compound; space group; case; measured; functional; volume per atom [Å³/atom]
CuMnP; P-62m, hexagonal; -; -; PBEsol; 11.4
Ba2ZrTiO6; P4/mmm, tetragonal; -; -; r2SCAN; 13.8
SnSi5C6; P3m1; +3% uniaxial strain along [0001]; -; GFN1-xTB (tight binding); 11.8
Hg4S2SeTe; P3m1, trigonal; P3m1 ordered phase, 20% dissimilar pairs; -; PBE+D3; 29.6
Pb4C3Ge; P3m1; -; -; LDA; 19.7
CoNi2GeSi2; Pm; -1.5% biaxial strain in the (001) plane; -; PET-OMat-S (machine-learned potential); 12.0
TaNb5N6; Pmm2, orthorhombic; uniaxial strain ε = +1% along [100]; -; MACE-MPA-0 (machine-learned potential); 11.0
GaSnN2; R-3m, rhombohedral; pressurized to 7.5 GPa; -; MACE-MPA-0 (machine-learned potential); 11.6
HfSeTe; P3m1, trigonal; pressurized to 2 GPa; -; PBE+rVV10L; 26.0
Mg2TiGeO6; R3; +1% uniaxial strain along [0001]; -; LDA; 9.8
cubic BaTiO3; -; -; volume 12.89 Å³/atom (diffraction); PBE; 13.0
Pb2SeS; P4/mmm, tetragonal; uniaxial strain ε = +0.8% along [001]; -; CHGNet 0.3.0 (machine-learned potential); 28.6
ScAlN2; R-3m, rhombohedral; uniaxial strain ε = +1% along [11-20]; -; r2SCAN; 9.9
BaAu4Bi2; R-3m, rhombohedral; -; -; PBE; 28.1
FeCoB2; Pmn21, orthorhombic; -; -; revPBE; 8.0
Cs2LiVO4; Cmc21, orthorhombic; biaxial ε∥ = +1%, (001) plane; unstrained Cs2LiVO4 (Cmc21): volume 19.02 Å³/atom (diffraction); SevenNet-l3i5 (machine-learned potential); 20.3